At the DFT-PBE level, Ta_Nb (site 2 of 2) in LiNaNb2O6 [R3] (1 out of 8) shows a lattice parameter a of 5.392 Å, a c of 13.98 Å, a mean distance between the dopant and its 3 nearest neighbours of 1.917 Å and a ΔV_atom/V_atom of -0.177 %.

According to DFT-PBE, Cd substituting for Ga in InGaO3 [P63/mmc] (1 in 6) has a lattice parameter a of 3.407 Å, a c of 12.36 Å, a mean distance between the dopant and its 5 nearest neighbours of 2.189 Å and a ΔV_atom/V_atom of 3.420 %.

At the DFT-PBE level, NbSi2 (niobium disilicide) [P3212] shows a lattice parameter a of 4.811 Å and a c of 6.606 Å.

At the DFT-PBE level, N substituting for O in Hf2CO [R-3m] (25% N) shows a lattice parameter a of 3.254 Å, a c of 16.02 Å, a mean distance between the dopant and its 6 nearest neighbours of 2.320 Å and a ΔV_atom/V_atom of -0.511 %.

At the DFT-PBEsol level, Ge_As in AsIn3Sb2 [P-3m1] (1 out of 4) shows a lattice parameter a of 4.163 Å, a c of 10.31 Å, a mean distance between the dopant and its 6 nearest neighbours of 2.854 Å and a ΔV_atom/V_atom of -0.136 %.

At the DFT-r2SCAN level, Si_P (site 4 of 4) in ordered Ga0.75Al0.25P [P1] (1 out of 16) shows a lattice parameter a of 3.859 Å, a b of 6.701 Å, a c of 6.702 Å, a mean distance between the dopant and its 4 nearest neighbours of 2.384 Å and a ΔV_atom/V_atom of 0.654 %.

According to rev-vdW-DF2, Pt3Se4Te2 [P3m1] has a lattice parameter a of 3.892 Å and a c of 15.04 Å.

At the DFT-PBEsol level, Al_In in InLiO6Ti2 [R3] (1 out of 4) shows a lattice parameter a of 5.074 Å, a c of 14.06 Å, a mean distance between the dopant and its 6 nearest neighbours of 1.968 Å and a ΔV_atom/V_atom of -2.791 %.

According to DFT-PBE, thortveitite-type indium disilicate has a lattice parameter a of 6.720 Å, a b of 8.753 Å and a c of 4.765 Å. Experimentally, it has a = 6.626, b = 8.604, c = 4.707 Å (single crystal, 300 K, single-crystal X-ray diffraction, on the paper's own axes).

According to DFT-PBE, As substituting for Si (site 3 of 4) in HfZrTi2Si4 [Pm] (6.25% As) has a lattice parameter a of 5.165 Å, a b of 3.732 Å, a c of 6.780 Å, a mean distance between the dopant and its 9 nearest neighbours of 2.687 Å and a ΔV_atom/V_atom of 0.416 %.

At the DFT-PBEsol level, Al3InMg2O8 [R-3m] shows a lattice parameter a of 5.813 Å and a c of 14.84 Å.

According to DFT-PBEsol, GeN4Si2 [Imma] has a lattice parameter a of 5.584 Å, a b of 5.604 Å and a c of 7.914 Å.

At the DFT-r2SCAN level, BaSn5 [P6/mmm] shows a lattice parameter a of 5.396 Å, a c of 7.230 Å, a volumetric mass density of 6.657 g/cm³, a mean NN distance of 3.142 Å and an average distance d_avg from Sn to the 4 nearest atoms of 3.148 Å. Experiment gives BaSn5 (P6/mmm) a = 5.368, c = 7.097 Å (hexagonal, AlB2-derived variant, 300 K, powder x-ray diffraction with Si internal standard).

According to DFT-PBEsol, O4TiV [I-4m2] has a lattice parameter a of 3.744 Å, a c of 9.375 Å, a volumetric mass density of 4.114 g/cm³, a mean NN distance of 1.910 Å and an average distance d_avg from Ti to the 6 nearest atoms of 1.947 Å.

According to DFT-r2SCAN, Zn_Ga (site 3 of 4) in Al2As3Ga4N3 [P3m1] (1 out of 12) has a lattice parameter a of 3.581 Å, a c of 17.53 Å, a mean distance between the dopant and its 4 nearest neighbours of 2.203 Å and a ΔV_atom/V_atom of -0.901 %.

According to DFT-PBEsol, N_C in ordered Si1.5Ge0.5C [Imm2] (N doping level: 10%) has a lattice parameter a of 3.108 Å, a b of 10.44 Å, a c of 4.791 Å, a mean distance between the dopant and its 4 nearest neighbours of 1.946 Å and a ΔV_atom/V_atom of -0.585 %.

According to DFT-r2SCAN, ordered AlP0.6As0.4 [I-4m2] has a lattice parameter a of 3.932 Å and a c of 27.76 Å.

According to DFT-PBEsol, Ti substituting for Hf in HfZrN2 [P4/mmm] (1 in 8) has a lattice parameter a of 3.189 Å, a c of 4.510 Å, a mean distance between the dopant and its 6 nearest neighbours of 2.247 Å and a ΔV_atom/V_atom of -0.835 %.

At the DFT-PBE level, Pb_Ga in A15 GaNb3 (1 out of 8) shows a lattice parameter a of 5.203 Å, a mean distance between the dopant and its 12 nearest neighbours of 2.998 Å and a ΔV_atom/V_atom of 1.594 %.

At the DFT-PBE level, MgSiO3 (magnesium metasilicate) [R32] shows a lattice parameter a of 4.900 Å and a c of 12.90 Å.

At the r2SCAN+D3(BJ) level, Mo2S2SeTe [P3m1] shows a lattice parameter a of 3.289 Å and a c of 12.96 Å.

At the DFT-r2SCAN level, ferroelectric orthorhombic hafnia shows a lattice parameter a of 5.222 Å, a b of 5.008 Å, a c of 5.037 Å, a volumetric mass density of 10.61 g/cm³, a mean NN distance of 2.053 Å and a smallest interatomic separation of 2.025 Å. In the lab, HfO2 (phase not stated) shows a density of 10.108 g/cm³ (X-ray diffraction).

According to DFT-PBEsol, Fe_Mo in a sheet of MoS2 (molybdenum disulphide) (1 out of 12) has a lattice parameter a of 3.136 Å, an out-of-plane distance between the outermost atoms of 3.136 Å, a mean distance between the dopant and its 6 nearest neighbours of 2.274 Å and a change in the in-plane area per atom of -0.293 %.

At the DFT-PBE level, Hf_Li in body-centered cubic lithium metal (1 out of 54) shows a lattice parameter a of 3.420 Å, a mean distance between the dopant and its 8 nearest neighbours of 3.031 Å and a ΔV_atom/V_atom of -1.053 %.

At the DFT-r2SCAN level, CdMg2O2S2Zn [Pm] shows a lattice parameter a of 5.880 Å, a b of 3.707 Å, a c of 6.268 Å and a conventional-cell β of 91.84 degrees.

At the DFT-PBEsol level, diamond cubic silicon shows a lattice parameter a of 5.431 Å. In experiments on Si (Fd-3m), a = 5.4 Å (diamond).

According to DFT-PBE, Ge2BiSbTe5 [Cm] has a lattice parameter a of 13.78 Å, a b of 6.164 Å, a c of 9.729 Å, a volumetric mass density of 6.218 g/cm³, a mean NN distance of 2.852 Å and a conventional-cell β of 133.9 degrees.

At the r2SCAN+D3(BJ) level, ZrSeS2 [Pm] shows a lattice parameter a of 5.245 Å, a b of 3.678 Å, a c of 9.255 Å, a volumetric mass density of 4.397 g/cm³, a mean NN distance of 2.389 Å and a conventional-cell β of 97.67 degrees.

According to DFT-PBEsol, LaFeO3 [R-3c] has a lattice parameter a of 5.446 Å, a c of 13.12 Å, a volumetric mass density of 7.177 g/cm³, a mean NN distance of 2.038 Å and an average distance d_avg from La to the 9 nearest atoms of 2.624 Å. In the lab, LaFeO3 (orthorhombic perovskite, Pbnm, Pnma) shows a density of 6.705 g/cm³ (powder, XRD Rietveld refinement).

According to DFT-PBEsol, Cl substituting for Br in K2OsBr6 [Fm-3m] (1 in 24) has a lattice parameter a of 10.19 Å, a ⟨dNN⟩ at the dopant site of 2.334 Å and a ΔV_atom/V_atom of -0.482 %.

At the DFT-r2SCAN level, MgMn6Sn6 [P6/mmm] shows a lattice parameter a of 5.622 Å, a c of 9.155 Å, a volumetric mass density of 7.065 g/cm³, a mean NN distance of 2.829 Å and an average distance d_avg from Sn to the 6 nearest atoms of 2.835 Å. As measured, it has a = 5.517, c = 9.032 Å (powder, X-ray diffraction).

At the DFT-PBE level, Ge2SSe3Sn2 [R3m] shows a lattice parameter a of 4.073 Å and a c of 41.89 Å.